[DFT-PBE] NiPtSi (space group P63/mmc), at 2.5 GPa: volume = 12.7 Å3/atom
[PET-OMAD-S (machine-learned potential)] N3TaW2 (space group P-6m2), +1% biaxial strain in the (0001) plane: volume = 10.4 Å3/atom
[DFT-PBEsol] Ag3In (space group P-3m1), -2.4% biaxial strain in the (0001) plane: volume = 17.7 Å3/atom [measured: unstrained Ag3In (Pm-3m): volume = 17.79 Å³/atom (diffraction)]
[PBE+U] O4TlVZn (space group P21): volume = 17.7 Å3/atom
[PET-OMAD-S (machine-learned potential)] Pb2SeTe (space group R-3m): volume = 30.9 Å3/atom
[rev-vdW-DF2] MoTe4W (space group P-3m1), -0.75% biaxial strain in the (0001) plane: volume = 25.1 Å3/atom
[PET-OMat-S (machine-learned potential)] PdNi3Si4 (space group Pm), +0.75% biaxial strain in the (100) plane: volume = 13.0 Å3/atom
[revPBE] BiFeO3 (space group Pm-3m): volume = 12.0 Å3/atom [measured: BiFeO3 (R3c): volume = 12.36 Å³/atom (296 K, diffraction)]
[PET-OMat-S+D3(BJ) (machine-learned potential)] HfS4Zr (space group P-3m1): volume = 21.7 Å3/atom
[DFT-PBEsol] CoFeMnPt (space group P4mm), -4.5% uniaxial strain along [001]: volume = 12.6 Å3/atom
[SCAN] L12 NiPt3, -3.6% biaxial strain in the (110) plane: volume = 13.7 Å3/atom
[DFT (LDA)] CsF3Ti (space group Pm-3m): volume = 14.7 Å3/atom
[DFT-PBEsol] Al2AsSb (space group P-4m2): volume = 20.5 Å3/atom
[SevenNet-l3i5 (machine-learned potential)] Ba2O6PbSn (space group P4/mmm): volume = 15.6 Å3/atom
[vdW-DF2] Hf5N5O2 (space group C2/m), -1% uniaxial strain along [010]: volume = 12.3 Å3/atom
[PET-OMAD-S (machine-learned potential)] LaLiP2Pb (space group Pmmm): volume = 21.5 Å3/atom